* CaLiIn5 [P4/mmm]: WC density of states N(E) averaged over approximately EF ± 0.2 eV 0.488 states/eV per atom
* Al5N2P2As [R3m]: LDA density of states N(E) averaged over approximately EF ± 0.2 eV 0.073 states/eV per atom
* CsY2TlTe4 [P-6m2]: r2SCAN cell volume per atom 37.3 Å³ per atom
* L12 VPd3, uniaxial strain ε = +2.25% along [111]: HISS (remark: not the ground state; doubtful) net magnetic moment μ 0.69 μ_B/atom
* GaAlB2N4 [Amm2], +1.6% biaxial strain in the (001) plane, other dimensions held: HSE06 theoretical minimum direct energy gap 4.389 eV
* Fr2K3I2Br3 [C2/m]: PBEsol lowest optical-branch frequency at the BZ center (negative for an imaginary mode) 21.92 cm-1, mean clamped-ion dielectric constant 2.795, long-wavelength index of refraction (isotropic average) 1.672
* In4AuSb2As3 [Imm2]: MACE-MPA-0 (machine-learned potential) polycrystalline shear wave velocity 1.683 km/s, Debye temperature derived from elastic moduli 179.1 K
* ordered Sr0.5Ca0.5Cu [Fm-3m]: optPBE-vdW cell volume per atom 25.0 Å³ per atom
* Cs2RbKCl4 [P2/m]: r2SCAN+D3(BJ) cell volume per atom 37.2 Å³ per atom
* PbSi4C2Ge3 [Imm2]: PBEsol cell volume per atom 17.9 Å³ per atom
* ceria (CeO2), (110) in-plane biaxial strain of -4.5%: r2SCAN lowest optical-branch frequency at the BZ center (negative for an imaginary mode) 273.5 cm-1, mean clamped-ion dielectric constant 6.717, long-wavelength index of refraction (isotropic average) 2.592 [experiment: unstrained CeO2 (Fm-3m): electronic permittivity 5.31 (single crystal, transmissivity and reflectivity), refractive index 2.18 (at 550 nm)]
* K4ZnP2 [R-3m]: DD-RSH-CAM theoretical E_gap 2.24 eV
* Pt2Mg3In [Pn-3m]: WC (remark: doubtful: it includes the strain energy of another functional's geometry) excess enthalpy over a mechanical mixture of Fm-3m PtIn2 and Fm-3m PtMg2 -23.42 meV per atom
* SnSi3GeO9 [C2]: r2SCAN highest Gamma-point phonon wavenumber of the calculated cell 1107 cm-1, excess enthalpy over a mechanical mixture of C2 SnGe4O9 and C2 SnSi4O9 -27.09 meV per atom
* Y3Pt2Ga [P4/mmm]: HSE06 K0 94 GPa
* Ca2CdWO6 [R3]: B1WC cell volume per atom 12.9 Å³ per atom
* ZnTl2SiP4 [I-42m]: rev-vdW-DF2 Debye temperature derived from elastic moduli 283.9 K
* Rb2MoCl4Br2 [I4/mmm]: PBEsol (remark: without LO-TO splitting) ω_max(Γ) 320 cm-1
* LaTi2Ga2 [I4/mmm]: rVV10 net magnetic moment μ 0.35 μ_B/atom
* CaYAu2Ga4 [Amm2]: r2SCAN theoretical E_gap 0.00 eV
* ordered BaFeRhSb0.5As1.5 [C2]: LDA ΔHf -0.69 eV per atom
* Li2ScBO4 [I-4]: AM05 me* 1.19 m_0
* MgSO4 [Pmn21]: PBEsol theoretical E_gap 5.62 eV
* Rb2NaAlF6 [P-3m1]: r2SCAN cell volume per atom 17.3 Å³ per atom
* KNa2Au3As2 [R-3m]: PET-OMAD-S (machine-learned potential) c44 14.73 GPa, Poisson's ratio from the Hill-averaged bulk and shear moduli 0.327, aggregate compressional wave velocity VP 2.624 km/s, polycrystalline shear wave velocity 1.330 km/s, Debye temperature derived from elastic moduli 155.0 K
* CuAgIn [Cc]: HSE06 theoretical E_gap 0.00 eV
* MgGe2S2Se [Immm]: HSE06 theoretical E_gap 1.06 eV
* TiTaPd2Si2 [Amm2]: PBEsol (remark: without LO-TO splitting) ω_max(Γ) 336 cm-1
* Zr4RuCu [Cmmm], (100) in-plane biaxial strain of +0.5%: r2SCAN cell volume per atom 19.3 Å³ per atom
* W3MoN4 [P3m1]: PET-OMat-S (machine-learned potential) ΔHf -0.19 eV per atom
* AuLaO2 [R-3m]: PBEsol lowest optical-branch frequency at the BZ center (negative for an imaginary mode) 82.83 cm-1, mean clamped-ion dielectric constant 5.239, long-wavelength index of refraction (isotropic average) 2.289, birefringence Δn (ne − no) -0.032
* ordered Cs0.5Na0.5Li2As0.5P0.5 [Pmm2]: r2SCAN+rVV10 cell volume per atom 23.0 Å³ per atom